DFT results

2H-aluminium phosphide was studied in PBEsol, where its average volume per atom equals 20.4 Å3/atom.

VOs2Al [Fm-3m] was studied in PBEsol, where its electronic DOS in a window of about ±0.2 eV centered on the Fermi energy equals 0.279 states/eV per atom and its average electron speed at the Fermi level equals 3.661 10⁵ m/s.

Within PBEsol, monoclinic cesium bisulfate (-2.4% uniaxial strain along [100], other dimensions held) is found to have an average electron effective mass of 0.49 m₀.

Within PBEsol, Zr3Pb2SrO9 [Amm2] is found to have a crystallographic density D_x of 7.080 g/cm^3, an average nearest-neighbour interatomic distance of 2.114 Å, a unit-cell parameter a of 12.38 Å, a unit-cell parameter b of 5.848 Å, a c-axis length of 5.961 Å and a mean Sr-site bond distance (CN = 5) of 2.670 Å.

Within PBE, YSc4N5 [R-3m] is found to have an average volume per atom of 12.1 Å3/atom.

Si3C [P-4m2] was studied in r2SCAN, where its theoretical E_g equals 0.00 eV.

Within PBE, FeTa [Cmmm] is found to have an electronic DOS in a window of about ±0.4 eV centered on the Fermi energy of 0.811 states/eV per atom and a maximum site-projected spin moment of 1.828 μB.

Within HSE06, InGaBN3 [Amm2] is found to have a theoretical lowest direct bandgap of 1.541 eV.

Within RPBE, iron [Fm-3m] (remark: doubtful) is found to have an average volume per atom of 10.6 Å3/atom. Experiment gives Fe (Im-3m) a volume of 11.77 Å³/atom (300 K, diffraction).

InScGa2O6 [R3] (-3% biaxial strain in the (0001) plane) was studied in HSE06, where its theoretical lowest direct bandgap equals 4.830 eV.

K3As5O9 [P31m] was studied in SevenNet-l3i5 (machine-learned potential), where its elastic stiffness constant C11 equals 24.61 GPa, its elastic stiffness constant C12 equals 13.68 GPa, its elastic stiffness constant C13 equals 4.31 GPa, its elastic stiffness constant C33 equals 28.37 GPa and its elastic stiffness constant C44 equals -0.04 GPa.

AlGa2InSb4 [Cm] (+1% uniaxial strain along [100]) was studied in MACE-MPA-0 (machine-learned potential), where its strain energy E_s equals 0.736 meV/atom and its applied uniaxial stress (σ > 0 for tension) equals 0.750 GPa.

Within revPBE, Zr2SnPbO6 [P4/mmm] (remark: doubtful) is found to have an average electron effective mass of 0.28 m₀.

Co2IrTi [P4/mmm] (+0.5% biaxial strain in the (110) plane) was studied in PBEsol, where its average volume per atom equals 12.1 Å3/atom.

Within PBEsol, tetragonal SZO [I4/mcm] is found to have a heat of formation of -3.41 eV/atom. When SrZrO3 (Pnma) is measured, the formation enthalpy is -1767.3 kJ/mol (298 K).

VTi2Se3Te3 [P3m1] (on the lattice of Hf2VSe3Te3) was studied in PBE, where its electronic DOS in a window of about ±0.2 eV centered on the Fermi energy equals 0.505 states/eV per atom, its near-E_F spin polarization equals 42.61 % and its maximum site-projected spin moment equals 1.779 μB.

Within PBE, WGeSi [Cm] is found to have a heat of formation of -0.11 eV/atom.

2H-tungsten telluride was studied in rVV10 (remark: doubtful), where its reciprocal of the direction-averaged inverse hole effective mass equals 0.491 m₀.

Within GW (G₀W₀@PBE), LT-PtTiGe is found to have a theoretical lowest direct bandgap of 2.126 eV.

molybdenum mononitride [P63/mmc] was studied in r2SCAN+D3(BJ), where its unit-cell parameter a equals 2.840 Å, its c-axis length equals 11.37 Å, its crystallographic density D_x equals 9.193 g/cm^3, its average nearest-neighbour interatomic distance equals 2.153 Å and its d_min(Mo–any atom) equals 2.135 Å. When MoN (hexagonal) is measured, the density is 9.18 g/cm³ (theoretical (full) density).

Within r2SCAN, AgPtTa3W3 [Pmmm] is found to have an electronic DOS in a window of about ±0.2 eV centered on the Fermi energy of 0.770 states/eV per atom, an isotropic shear modulus μ (Hill approximation) of 77.21 GPa, an isotropic Young's modulus in the Voigt–Reuss–Hill (VRH) scheme of 210.1 GPa, a VRH Poisson's ratio of 0.360, a polycrystalline P-wave velocity of 4.499 km s⁻¹ and a v_t (polycrystal) of 2.102 km s⁻¹.

ordered Hf0.2Ti0.8Se2 [P-3m1] (+1.5% biaxial strain in the (0001) plane) was studied in PBE+D3(BJ), where its unit-cell parameter a equals 3.587 Å, its c-axis length equals 29.20 Å, its crystallographic density D_x equals 5.918 g/cm^3, its average nearest-neighbour interatomic distance equals 2.579 Å, its minimum first-shell distance around Hf equals 2.642 Å and its distance from Hf to its farthest first-shell neighbor equals 2.642 Å.

Within PBE, MnV4GeSi2 [I4/mcm] is found to have an average volume per atom of 13.1 Å3/atom.

Within PBE+D3(BJ), In4Te2SeS [P3m1] is found to have an isotropic shear modulus μ (Hill approximation) of 13.51 GPa, an isotropic Young's modulus in the Voigt–Reuss–Hill (VRH) scheme of 34.69 GPa, an elastic stiffness constant C11 of 56.55 GPa, an elastic stiffness constant C12 of 19.38 GPa, an elastic stiffness constant C13 of 16.07 GPa and an elastic stiffness constant C33 of 33.28 GPa.